Computed values

## SbI3Cl8 (P-1)
r²SCAN+D3(BJ) results
lattice constant a: 7.050 Å
lattice constant b: 7.055 Å
lattice constant c: 7.696 Å
measured: a = 7.09 Å (single crystal, single-crystal X-ray diffraction, on the paper's own axes)

## Au4ZnGe (Fddd, no. 70)
PBEsol results
lattice constant a: 6.262 Å
lattice constant b: 9.050 Å
lattice constant c: 14.70 Å
density: 14.77 g/cm³
mean distance to the nearest neighbour: 2.669 Å
shortest distance between two atoms: 2.667 Å